First-principles data

RbAuC<sub>2</sub> (P4<sub>2</sub>/mmc) was studied in PBEsol, where its volume equals 26 Å³ per atom.
Within r²SCAN+rVV10, Ge2STe (Pm) is found to have a volume of 26 Å³ per atom.
Zr<sub>2</sub>Co<sub>2</sub>Pd (Immm) was studied in PBEsol, where its volume equals 15 Å³ per atom.
ceria (CeO<sub>2</sub>) (Fm-3m) was studied in r²SCANh, where its volume equals 13 Å³ per atom. Experiment gives it a volume of 13.18 Å³/atom (298 K, diffraction).
ordered In<sub>0.5</sub>Ga<sub>0.5</sub>As (P3m1) (superlattice, 3/3 stacking) was studied in PBEsol, where its volume equals 25 Å³ per atom.
Sn<sub>4</sub>S<sub>2</sub>Se<sub>5</sub>Te (P3m1) was studied in r²SCAN+D3(BJ), where its volume equals 26 Å³ per atom.
MgSnPAs (Cc) was studied in HSE06, where its volume equals 26 Å³ per atom.
Within PBEsol, MgCuAgSnTe4 (P222) (1 + 1 superlattice) is found to have a volume of 31 Å³ per atom.
VMoNi4 (Pmmm) (1 + 1 superlattice) was studied in r²SCAN, where its volume equals 12 Å³ per atom.
Within SevenNet-l3i5 (machine-learned potential), FeB-type ZrGe is found to have a volume of 19 Å³ per atom.
ScNiGa (Imma) was studied in HISS, where its volume equals 15 Å³ per atom.
Within PBEsol, Rb<sub>4</sub>ZnCdPbSn (Cm) is found to have a volume of 40 Å³ per atom.
Within r²SCAN, MoFe<sub>3</sub> (Cmcm) (remark: doubtful) is found to have a volume of 13 Å³ per atom.
CdHgP4 (F222) was studied in r²SCAN, where its volume equals 23 Å³ per atom.
In<sub>4</sub>AlBP<sub>2</sub>Bi<sub>4</sub> (C222) (superlattice, 2/2 stacking) was studied in PET-OMAD-S (machine-learned potential), where its volume equals 29 Å³ per atom.
TaAs2 (C2/m) was studied in PBEsol, where its volume equals 18 Å³ per atom.